First-principles data

r²SCAN+rVV10 predicts that MoReTe4 [P-6m2] has a net magnetization of 0.16 μB/atom.
GLLB-SC gives scandium orthoniobate (ScNbO4) [P-4m2] (at 4 gigapascals) (remark: doubtful) a me* of 0.93 m_0.
HSE06@PBE gives Cd5MgS3Se3 [P3m1] a computed min. direct gap of 1.633 eV.
WC gives AlN4ScY2 [R-3m] (remark: doubtful: the gap is so narrow that the bands may be inverted) a me* of 0.25 m_0.
DFT (PBE) predicts that Ir2GeSi [P21] (-1.5% biaxial strain in the (001) plane) has a mean atomic volume of 14.1 Å³ per atom.
r2SCAN meta-GGA predicts that caesium tetrabromozincate (Cs2ZnBr4) [Pnma] (+1.5% [010] uniaxial strain) has a mean atomic volume of 38.9 Å³ per atom. In the lab, unstrained Cs2ZnBr4 (Pnma) shows a volume of 38.24 Å³/atom (diffraction).
DFT (PBEsol) predicts that AuCuHg2Si2 [F222] (at 15 gigapascals) has an a-axis length of 5.121 angstrom, a unit-cell edge length b of 8.024 angstrom, a lattice parameter c of 9.244 angstrom, a calculated density of 12.55 g/cc, a ⟨dNN⟩ of 2.581 angstrom and a smallest first-neighbour distance of gold of 2.560 angstrom.
PET-MAD-S 1.6+D3(BJ) (machine-learned potential) gives rutile hafnium(IV) oxide (biaxially strained by +1% in the (001) plane) a mean atomic volume of 12.6 Å³ per atom. Experiment gives unstrained HfO2 (P21/c) a volume of 11.53 Å³/atom (diffraction).
DFT (PBE) gives a sheet of MoWS4 (+1.5% uniaxial strain in its plane, at right angles to a shortest lattice vector) an in-plane strain perpendicular to the loading direction of -0.324 %.
rigid-ion Morse (force field) predicts that BaSrZr2O6 [Amm2] (+3% biaxial strain in the (100) plane) (remark: doubtful) has an elastic strain energy of 31.41 meV atom⁻¹ and an average in-plane stress (tensile positive) of 10.62 GPa.
r2SCAN meta-GGA gives TaMoCo3Ni3 [Pm] an electronic density of states near the Fermi level (within about 0.2 eV) of 0.702 states/eV per atom.
MACE-MPA-0 (machine-learned potential) predicts that ordered Si0.5Ge0.5 [R-3m] (biaxially strained by -1% in the (11-20) plane) (remark: without LO-TO splitting) has a maximum zone-center phonon frequency (no LO-TO splitting) of 414 cm-1. Measurements on Si0.5Ge0.5 (diamond-type random alloy, Fd-3m) find a highest zone-centre phonon of 490 cm⁻¹ (film, 300 K, Raman scattering).